magnesite (MgCO3): calculated and measured properties

Longitudinal speed of sound
- experiment: 8.2 km/s (magnesite)
- experiment: 8.241 km/s (calcite type, 298 K, Hill average of single-crystal stiffnesses, ultrasonic pulse)
- calculated, GGA-PBEsol: 8.214 km/s
- calculated, PET-OMAD-S (machine-learned potential): 8.291 km/s
- calculated, r²SCAN: 8.4 km/s
- calculated, MACE-MPA-0 (machine-learned potential): 8.044 km/s

Density
- experiment: 3 g/cm³ (magnesite, specific gravity)
- calculated, HSE: 3 g/cm³
- calculated, r²SCAN: 3.02 g/cm³
- calculated, r²SCAN0: 3.07 g/cm³
- calculated, GGA-PBE: 2.912 g/cm³
- calculated, PBE0: 3 g/cm³
- calculated, r²SCAN+rVV10: 3.05 g/cm³
- calculated, GGA-PBEsol: 3.016 g/cm³
- calculated, r²SCAN+U: 3.02 g/cm³
- calculated, rev-vdW-DF2: 2.97 g/cm³

C66
- experiment: 93 GPa (Brillouin scattering)
- calculated, GGA-PBEsol: 88.6 GPa
- calculated, B3LYP: 89.3 GPa
- calculated, GGA-PBE: 82.6 GPa
- calculated, RPBE: 74.3 GPa
- calculated, r²SCAN+rVV10: 99 GPa
- calculated, PBE+D3: 89 GPa
- calculated, HSE: 91.7 GPa
- calculated, PBE0: 91.9 GPa
- calculated, vdW-DF3-opt2: 92.3 GPa
- calculated, revTPSS: 91.1 GPa
- calculated, r²SCAN: 96 GPa
- calculated, DFT-LDA: 98.3 GPa
- calculated, rev-vdW-DF2: 91.1 GPa
- calculated, rVV10: 90.1 GPa

Lattice thermal conductivity at 300 K
- experiment: 5.83 W/(m K) (thermal conductivity, magnesite, polycrystal, 298 K)
- experiment: 7.95 W/(m K) (thermal conductivity, polycrystal, 99% dense, 308 K, measured on a machined disk)
- experiment: 7.32 W/(m K) (thermal conductivity, polycrystal, 99% dense, 308 K, steady state)
- calculated, r²SCAN: 18 W/(m K)
- calculated, Boltzmann equation in PET-MAD, on a structure that the potential relaxed and DFT didn't, by the Boltzmann equation in a learned potential: 17.37 W/(m K)
- calculated, PET-OMAD-S (machine-learned potential): 16.58 W/(m K)
- calculated, Boltzmann equation in the hybrid HSE06: 15.2 W/(m K)
- calculated, PET-OMat-S+D3(BJ) (machine-learned potential): 16.7 W/(m K)
- calculated, Boltzmann equation in r²SCAN+U: 17.75 W/(m K)
- calculated, GGA-PBEsol: 15.83 W/(m K)
- calculated, Boltzmann equation in PET-MAD (on a structure that the potential relaxed and DFT didn't), by the Boltzmann equation in a learned potential: 17.4 W/(m K)
- calculated, PET-MAD-S 1.6 (machine-learned potential): 16.4 W/(m K)
- calculated, PET-OMat-S (machine-learned potential): 14.49 W/(m K)
- calculated, PET-MAD-S 1.6+D3(BJ) (machine-learned potential): 18.05 W/(m K)

Transverse speed of sound
- experiment: 4.751 km/s (calcite type, 298 K, Hill average of single-crystal stiffnesses, ultrasonic pulse)
- experiment: 4.75 km/s (magnesite)
- calculated, PET-OMAD-S (machine-learned potential): 4.907 km/s
- calculated, GGA-PBEsol: 4.724 km/s
- calculated, MACE-MPA-0 (machine-learned potential): 4.562 km/s
- calculated, r²SCAN: 4.87 km/s

Volume
- experiment: 9.32 Å³/atom (diffraction)
- experiment: 9.30 Å³/atom (diffraction)
- calculated, HSE: 9.34 Å³/atom
- calculated, SevenNet-l3i5 (machine-learned potential): 9.636 Å³/atom
- calculated, r²SCAN, at 300 K with vibrations: 9.43 Å³/atom
- calculated, GGA-PBE: 9.641 Å³/atom
- calculated, PET-OMAD-S (machine-learned potential): 9.307 Å³/atom
- calculated, PBEsol+D3(BJ): 9.193 Å³/atom
- calculated, r²SCAN: 9.28 Å³/atom
- calculated, rVV10: 9.5 Å³/atom
- calculated, WC: 9.317 Å³/atom
- calculated, GGA-PBEsol: 9.284 Å³/atom
- calculated, LAK: 9.28 Å³/atom
- calculated, r²SCAN+D3(BJ)-ATM: 9.205 Å³/atom
- calculated, AM05: 9.45 Å³/atom
- calculated, r²SCAN+rVV10: 9.173 Å³/atom